| compound | symmetry | case | method | remark | result | observed |
|---|---|---|---|---|---|---|
| HgCdTeSe | R3m | interstitial Hg | a hydrogen-like model (on r²SCAN+rVV10's band mass) | a hydrogen-like estimate | donor level below the CBM (HSE06) 0.00 eV; min(ET − EV, EC − ET) for the deepest defect level in HSE06 0.02 eV | - |
| Zr₄TaAl₃ intermetallic | #140 | (110)-oriented surface | PBEsol | - | surface formation energy 1.96 J m-2 | - |
| Cu2Ta4O11 | C2/c | - | r2SCAN | - | magnetization M 0.00 μ_B/atom | - |
| KLiTiO3 | Cmcm | - | r2SCAN | - | average volume per atom 12.5 A^3/atom | - |
| ordered Ba₂.₅Sr₀.₅Ir₂O₉ | #5 | - | r2SCAN | - | magnetization M 0.00 μ_B/atom | - |
| BaTi5O11 | P21/c | (010) surface | r²SCAN+rVV10 | - | surface formation energy 1.31 J m-2 | - |
| Mn₃₁WN₃₂ (manganese tungsten nitride) | #139 | - | r2SCAN | - | G-modulus 120 GPa; Young's modulus 300 GPa | - |
| BeGa₂S₄ (beryllium gallium sulfide) | #121 | - | r2SCAN | - | calculated density 3.40 g cm⁻³; energy relative to the most stable decomposition products -16 meV atom⁻¹; cohesive energy per atom 3.97 eV per atom | - |
| V₁₃Mo₂₆C₂₆O | #146 | spin polarization neglected | r2SCAN | - | calculated density 8.01 g cm⁻³; cohesive energy per atom 6.47 eV per atom; total DOS at the Fermi energy 0.468 per eV per atom | - |
| YZr₂N₃ (yttrium zirconium nitride) | #139 | - | LDA | - | G-modulus 169 GPa; Young's modulus 412 GPa | - |
| MgVO3 | Cmcm | (111) surface | r2SCAN | on (111), next to O and V | r2SCAN E_act for H₂_ads dissociation 0.52 eV; DFT-r2SCAN reaction barrier for H₂ dissociation starting from the free molecule and clean surface 0.407 eV; r²SCAN co-adsorption energy of adjacent H₂ fragments -0.10 eV; H₂ dissociation TS energy (r2SCAN) 0.41 eV | - |
| Ni3Sn-type Ti₃In | - | - | r2SCAN | - | bulk modulus K 116 GPa | - |
| Lu₃Co₂Ga₃ intermetallic | #63 | - | r²SCAN+rVV10 | - | bulk modulus K 91 GPa | - |
| MgPt₂Al intermetallic | #123 | (102)-oriented surface | r2SCAN | - | surface formation energy 1.33 J m-2 | - |
| TlCu₂Te₃ (thallium copper telluride) | #9 | - | r²SCAN+rVV10 | - | magnetization M 0.00 μ_B/atom | - |
| Mo₃Al₂C (molybdenum aluminum carbide) | #213 | - | HSE06 | - | calculated band gap 0.00 eV | band gap = 0 eV (a metal, no gap) |
| MgSbF₅(010) slab | #14 | - | r²SCAN+rVV10 | about 1.0 eV more on a face of like energy | electron affinity (semilocal DFT) 1.14 eV; ionisation energy I at the semilocal level 5.80 eV | - |
| ScRuSi | Pnma | - | r2SCAN | - | average volume per atom 15.9 A^3/atom | - |
| Bi₂O₂Se(001) slab | #139 | - | band alignment (HSE06, as a correction to r²SCAN+rVV10) | about 1.2 eV less on a face of like energy | HSE06 valence band offset (hole barrier) from CdTe at the most stable surface 0.08 eV | - |
| Ba4HgSn11O16 | Pm | (100) surface | r2SCAN | may be polar | surface formation energy 0.46 J m-2 | - |
| BaMg₂Au₃ intermetallic | #63 | - | r2SCAN | - | enthalpy of formation -0.67 eV per atom | - |
| ordered Mg₀.₅Cd₀.₅S | #115 | - | G0W0 from r²SCAN (with r²SCAN's spin-orbit coupling added) | - | minimum vertical band gap from one-shot GW with spin-orbit coupling 3.77 eV; calculated G₀W₀+SOC gap difference Eg(direct) − Eg(fundamental) 0.00 eV | - |
| Ag₄Sn₃Se₈ (silver tin selenide) | #166 | neutral Ag-site vacancy (V_Ag), under silver-rich conditions | r²SCAN+rVV10 | - | energy of formation -0.17 eV | - |
| Ba₃ZnNb₂O₉ (barium zinc niobium oxide) | #164 | - | HSE06 | - | calculated minimum vertical gap between the valence and conduction bands 4.57 eV; calculated Eg (with SOC) 4.33 eV | - |